Task: estimate the r2SCAN+U result for rubidium hexafluorostannate(IV) (space group Fm-3m, #225).
Answer: energy of formation -2.98 eV per atom

Q: What does DFT-r2SCAN give for KBr·2H$_2$O (space group I-42d, #122)?
A: The energy of formation is -1.25 eV per atom.

Task: estimate the DFT-HSE06 result for HfClF$_3$ (space group C2/m, #12).
Answer: energy of formation -3.31 eV per atom

Q: What does DFT-PBEsol give for TlV$_2$Se$_2$ (space group I4/mmm, #139)?
A: The energy of formation is -0.49 eV per atom.

Task: estimate the DFT-r2SCAN result for CsPdAgAs$_2$ (space group P2$_1$/m, #11).
Answer: energy of formation -0.27 eV per atom

Q: What does DFT-PBE give for Cs$_4$Pb$_4$Sn$_5$ (space group I4, #79) (no spin)?
A: The energy of formation is -0.23 eV per atom.

Q: What does DFT-r2SCAN give for NaCo3CrS5 (space group R-3m)?
A: The energy of formation is -0.78 eV per atom.

Task: estimate the DFT-r2SCAN result for Rb4Pb2Hf3O7 (space group P-1).
Answer: energy of formation -2.51 eV per atom

Q: What does DFT-r2SCAN give for ZrTiPb (space group I4/mmm, #139) (no spin)?
A: The energy of formation is -0.24 eV per atom.

Task: estimate the r2SCAN+rVV10 result for thallium magnesium trichloride (space group Pnma, #62).
Answer: energy of formation -1.84 eV per atom

Q: What does DFT-r2SCAN give for Y$_3$Tl (space group Pm-3m, #221)?
A: The energy of formation is -0.25 eV per atom.

Q: What does DFT-r2SCAN give for Ti$_2$Co$_3$Ni$_3$ (space group P6$_3$/mmc, #194)?
A: The energy of formation is -0.30 eV per atom.

Task: estimate the r2SCAN+U result for CrWCl$_6$F (space group P4$_2$/mmc, #131).
Answer: energy of formation -1.33 eV per atom

Q: What does DFT-HSE06 give for nickel(II) chromate (space group Cmcm, #63)?
A: The energy of formation is -1.47 eV per atom.

Q: What does DFT-PBE give for Sc$_4$CuIn$_3$ (space group Im-3m, #229)?
A: The energy of formation is -0.36 eV per atom.

Task: estimate the DFT-r2SCAN result for Cs$_7$FeO$_2$ (space group P3, #143).
Answer: energy of formation -0.68 eV per atom

Task: estimate the DFT-PBE result for AgGaSeS (space group Pna2$_1$, #33).
Answer: energy of formation -0.48 eV per atom

Q: What does DFT-PBE give for β-silver gallate?
A: The energy of formation is -1.14 eV per atom.

Task: estimate the r2SCAN+rVV10 result for ScInTe$_2$ (space group R-3m, #166).
Answer: energy of formation -0.99 eV per atom

Task: estimate the DFT-r2SCAN result for V$_4$GeBC$_2$ (space group P-6m2, #187).
Answer: energy of formation -0.51 eV per atom

Q: What does r2SCAN+U give for CoBrCl (space group I2$_1$2$_1$2$_1$, #24)?
A: The energy of formation is -0.85 eV per atom.

Task: estimate the r2SCAN+U result for MgFe$_3$B$_8$O$_{16}$ (space group P-4, #81).
Answer: energy of formation -2.42 eV per atom

Q: What does DFT-r2SCAN give for KTi₂OTe₂ (space group P4/mmm, No. 123)?
A: The energy of formation is -1.68 eV per atom.

Task: estimate the DFT-r2SCAN result for Ba3Ir2H12 (space group P-3m1).
Answer: energy of formation -0.67 eV per atom

Q: What does r2SCAN+D4 give for NH$_4$HPI$_3$ (space group P-1, #2)?
A: The energy of formation is -0.31 eV per atom.

Task: estimate the DFT-r2SCAN result for BaPbAs (space group P4/nmm, #129).
Answer: energy of formation -0.90 eV per atom

Q: What does DFT-r2SCAN give for MnFeSe2 (space group P-3m1)?
A: The energy of formation is -0.57 eV per atom.

Task: estimate the PBE0 result for cubic perovskite cesium trifluorozincate.
Answer: energy of formation -2.62 eV per atom

Q: What does r2SCAN+D4 give for bismuth oxyselenide (space group P-3m1, #164)?
A: The energy of formation is -1.02 eV per atom.
Measurements on Bi2O2Se (I4/mmm) find a formation enthalpy of -437.7 kJ/mol (298 K, temperature dependence of measured decomposition pressure).

Task: estimate the r2SCAN+U+rVV10 result for KCrBr$_3$ (space group Cc, #9).
Answer: energy of formation -1.36 eV per atom

Q: What does r2SCAN+rVV10 give for Ca$_3$YSb$_3$ (space group Cc, #9)?
A: The energy of formation is -1.30 eV per atom.

Q: What does DFT-HSE06 give for wurtzite-derived zinc antimony nitride?
A: The energy of formation is 0.12 eV per atom.